Calculated properties

AlIn3PAs3 [Pm], at 6 GPa; LAK; mean electron effective mass 0.13 electron masses
ordered Hg$_{0.5}$Zn$_{0.5}$S$_{0.5}$Se$_{0.5}$ [#156]; PBE; calculated smallest direct gap 0.184 eV
L12 NbZn$_{3}$ [#221]; PBEsol; elastic constant C44 100.8 GPa; Drude plasma energy (mean over directions) 4.593 eV; resistivity times mean free path, ρλ (mean over directions) 14.64 10⁻¹⁶ Ω m²; Poisson's ratio (Hill average) 0.257; longitudinal speed of sound in a polycrystal 5.493 km/s; transverse speed of sound in a polycrystal 3.141 km/s
Sr2HfZrO6 [P4/mmm], at 10 GPa; HSE06; calculated smallest direct gap 5.294 eV
MgZn2-type TiZn$_{2}$, (0001)-plane biaxial strain: +3%; PBEsol; volume 14.9 Å³ per atom [experimental value: unstrained TiZn2 (P63/mmc): volume 15.19 Å³/atom (diffraction)]
ordered Mg$_{0.5}$Zn$_{0.5}$O [#156], (0001) biaxial strain, ε$_{∥}$ = +1.5%, ε$_{⊥}$ = 0; SevenNet-l3i5 (machine-learned potential); energy relative to the unstrained cell 4.807 meV/atom; mean in-plane stress, positive in tension 4.043 GPa
ordered Hf$_{0.5}$Ti$_{0.5}$RuO$_{4}$ [#6], at p = 8 GPa; r2SCAN; volume 10.6 Å³ per atom
ordered In$_{0.5}$Ga$_{0.5}$N [#8]; r2SCAN; calculated band gap 0.80 eV [experimental value: In0.5Ga0.5N (alloy, wurtzite, P63mc): band gap 1.75 eV (film, 295 K, optical absorption)]
SrAl$_{2}$SnO$_{6}$ [#123]; PBE (remark: doubtful: it includes the strain energy of another functional's geometry); formation energy -2.32 eV per atom
ScSbSeSTe, sheet, in-plane strain: -1%, biaxial; LDA (remark: doubtful); electron affinity 4.96 eV
ScTaO$_{4}$ [#115]; r2SCAN; lowest optical phonon at the zone centre (negative if imaginary) -138.8 cm⁻¹
La$_{5}$NiSb$_{3}$O$_{16}$ [#2]; PBE+U; formation energy -2.92 eV per atom
L11 NiCu, -1.5% strain applied along the [0001] axis; PBEsol (remark: doubtful); density of states within about 0.2 eV of the Fermi level 0.846 states/eV per atom
WMoSeSTe2 [P3m1], +1.6% uniaxial strain along [11-20], other dimensions held; HSE06; calculated smallest direct gap 1.220 eV
IrCu$_{2}$Al$_{3}$ [#65], (001)-plane biaxial strain: +1.2%; r2SCAN; calculated band gap 0.00 eV
ordered Ta$_{0.5}$Nb$_{0.5}$W [#47]; WC; formation energy -0.06 eV per atom
Bi2RuFeO6 [R3], -2% biaxial strain in the (0001) plane; r2SCAN; net magnetic moment 0.48 μB per atom
MgPb [#123], (001)-plane biaxial strain: +3.6%; LDA (remark: doubtful; without LO-TO splitting); highest zone-center phonon frequency 168 cm⁻¹
Mg5In [P-62m], +1.5% uniaxial strain along [0001], other dimensions held; SCAN (remark: doubtful); density of states within about 0.2 eV of the Fermi level 0.454 states/eV per atom
BAlAsSb [#25]; r2SCAN+rVV10; volume 20.7 Å³ per atom
PbCdSe2 [R-3m]; PET-MAD-S 1.6 (machine-learned potential); bulk modulus 57 GPa
HfGeO4 [P-4m2]; MACE-MPA-0 (machine-learned potential) (remark: without LO-TO splitting); highest zone-center phonon frequency 708 cm⁻¹
AlVO$_{4}$ [#88]; MS2; hole mass (harmonic mean over directions) 1.520 m_e
Hf$_{2}$NbTiO$_{8}$ [#111], (001)-plane biaxial strain: +1.5%; SevenNet-0 (machine-learned potential); volume 11.1 Å³ per atom
HfSiS [P4/nmm]; PBEsol; lowest optical phonon at the zone centre (negative if imaginary) 103.3 cm⁻¹
GdFe4Al8 [I4/mmm]; PBEsol; lattice constant a 8.637 Å; lattice constant c 4.965 Å; density 5.348 g/cm³; mean distance to the nearest neighbour 2.563 Å; shortest distance from Al to its first shell of neighbours 2.503 Å; longest distance from Al to its first shell of neighbours 3.158 Å [experimental value: a = 8.75, c = 5.01 Å (ThMn12 type, X-ray diffraction)]
SeS2 [C2], at 2 GPa; GW (G0W0@PBE); calculated band gap 1.69 eV
ordered Ge$_{0.25}$Si$_{0.75}$O$_{2}$ [#12], uniaxially strained by +2% along [001], zero transverse strain; r2SCAN; hole mass (harmonic mean over directions) 1.291 m_e
SnGeSi [#156], +1.2% strain applied along the [0001] axis; r2SCAN; density of states within about 0.2 eV of the Fermi level 0.020 states/eV per atom; energy relative to the unstrained cell 1.422 meV/atom; uniaxial stress, positive in tension 1.559 GPa
α-CsSO$_{2}$F, (001)-plane biaxial strain: -2%; PBEsol; longest distance from F to its first shell of neighbours 1.752 Å; strain normal to the (001) plane 1.594 %
CaGaN [#129], (001)-plane biaxial strain: -1.6%; PBEsol; strain normal to the (001) plane 0.627 %
GeSc$_{4}$Te$_{7}$ [#164]; r2SCAN (remark: doubtful: it includes the strain energy of another functional's geometry); formation energy -1.15 eV per atom